Calculated properties

r2SCAN gives O₃ReSr (space group Pm-3m, #221) a volumetric mass density of 8.50 g/cm³, an energy relative to the most stable decomposition products of 73 meV atom⁻¹ and an atomisation energy per atom of 5.87 eV/atom. HSEsol gives Cu2Si2S5 (space group C2) a calculated minimum direct band gap of 3.43 eV, a volumetric mass density of 3.45 g/cm³ and an energy relative to the most stable decomposition products of 35 meV atom⁻¹. r2SCAN+U+rVV10 gives I₆MoV₂ (space group P-31m, #162) an enthalpy of formation of -0.56 eV/atom. PBE gives Cl₃Ti (space group Cmcm, #63) a cell volume per atom of 31.0 Å3/atom. When Cl3Ti (R-3) is measured, the volume is 24.04 Å³/atom (diffraction). r2SCAN+rVV10 gives FeGe₂I₆ (space group C2/m, #12) a magnetization M of 0.44 μ_B/atom. r2SCAN+rVV10 gives CrMn₃O₈Rb (space group P2/m, #10) (remark: the magnetic order is undecided) a maximum atomic magnetic moment μ_max of 2.50 μ_B, a magnetization of 0.37 T and a lowest energy among non-FM spin configurations, referenced to FM of -9 meV per magnetic atom. r2SCAN+D4 gives CCl₃F₃Si (space group C2/m, #12) a volumetric mass density of 2.03 g/cm³ and an energy relative to the most stable decomposition products of 336 meV atom⁻¹. r2SCAN predicts that La₂O₆ScTi (space group P2₁/c, #14) has a volumetric mass density of 6.01 g/cm³, an energy relative to the most stable decomposition products of 9 meV atom⁻¹ and an atomisation energy per atom of 7.03 eV/atom.